Calculations on GaN (+3% equibiaxial strain in (11-20)) with Stillinger-Weber (force field) (remark: without LO-TO splitting) yield a highest zone-center phonon of 839 cm⁻¹. Measurements on unstrained GaN (P63mc) find a highest zone-centre phonon of 692 cm⁻¹ (300 K, inelastic x-ray scattering).
Calculations on ilmenite NaSbO<sub>3</sub> (-1.2% equibiaxial strain in (0001)) with DFT (PBE) (remark: without LO-TO splitting) yield a highest zone-center phonon of 637 cm⁻¹.
With SevenNet-l3i5 (machine-learned potential), we obtain for GaTi<sub>6</sub>As (P-6m2) (remark: without LO-TO splitting) a highest zone-center phonon of 270 cm⁻¹.
Calculations on Ge<sub>4</sub>S<sub>5</sub>Se<sub>2</sub>Te (Cm) with PET-OMat-S (machine-learned potential) (remark: without LO-TO splitting) yield a highest zone-center phonon of 318 cm⁻¹.